Computed values

formula, space group, theory, mean atomic volume [Å^3/atom], experiment
NaBi, I41/amd, r2SCAN, 29, -
LuYMn4 intermetallic, "F-43m, cubic", r2SCAN, 20, -
beryllium iron fluoride (BeFeF4), "I-4, tetragonal", r²SCAN+U, 17, -
chromium iron aluminum germanide (CrFe2AlGe2), "Cmmm, orthorhombic", r2SCAN, 15, -
CuP2 (copper diphosphide), "P2_1/c, monoclinic", PBE, 16, volume 16.14 Å³/atom (diffraction)
Ti2TcGa intermetallic, "P4/mmm, tetragonal", r2SCAN, 15, -
yttrium bismuth selenide (Y3BiSe6), "Pm, monoclinic", r²SCAN+rVV10, 25, -
potassium silver niobium oxide (KAg5Nb2O8), "P-4, tetragonal", r2SCAN, 17, -
Ti2TaSiC2, "P6_3/mmc, hexagonal", r2SCAN, 12, -
Ho2NiAl3 intermetallic, "R-3m, rhombohedral", r2SCAN, 18, -
Cs2TeI6 (cesium tellurium iodide), "P-3m1, trigonal", r²SCAN+rVV10, 45, -
potassium lead chloride (KPbCl3), "Pnma, orthorhombic", r²SCAN+rVV10, 28, -
Lu5Ni2In4, Pbam, r2SCAN, 22, -
magnesium aluminate spinel, "Fd-3m, cubic", PBE, 10, volume 9.45 Å³/atom (diffraction)
lithium ruthenium germanide (LiRuGe), "P-3m1, trigonal", r2SCAN, 13, -
Ni2In-type CaH2, P63/mmc, r2SCAN, 11, "CaH2 (Pnma): volume 12.23 Å³/atom (293 K, diffraction)"
yttrium copper bromide (YCuBr4), "I4_1/a, tetragonal", r²SCAN+rVV10, 26, -
ZnMn4Fe2O7, C2/m, r²SCAN+U, 11, -
YPt2Sn2, P21/m, r2SCAN, 23, -
Ba4BeHgAs4, C2/m, r²SCAN+rVV10, 34, -
silver niobium oxide (Ag3NbO4), "P2/c, monoclinic", r2SCAN, 14, -
BiTaS3, Pma2, r²SCAN+rVV10, 21, -
protactinium hafnium oxide (PaHf2O6), "P4_2/mnm, tetragonal", PBE, 14, -
LiBC2O6, "C2, monoclinic", PBE0, 11, -
K2SnBr6 (potassium hexabromostannate), "P-4, tetragonal", r²SCAN+rVV10, 39, -
NaAlB2O5, Cc, r2SCAN, 12, -
magnesium beryllium sulfide (MgBe4S5), "I-4, tetragonal", r2SCAN, 16, -
CsSr2Br4Cl, I4/mcm, r²SCAN+rVV10, 33, -
vanadium manganese nickel antimonide (VMnNi2Sb2), "P-4m2, tetragonal", r²SCAN+rVV10, 17, -
rhombohedral cesium lead fluoride, -, r²SCAN+rVV10, 21, volume 21.84 Å³/atom (diffraction)
NiAl2Cl8 (nickel tetrachloroaluminate), "C2/m, monoclinic", r²SCAN+rVV10, 25, -
lutetium uranium oxide (LuU2O6), "P-1, triclinic", r2SCAN, 13, -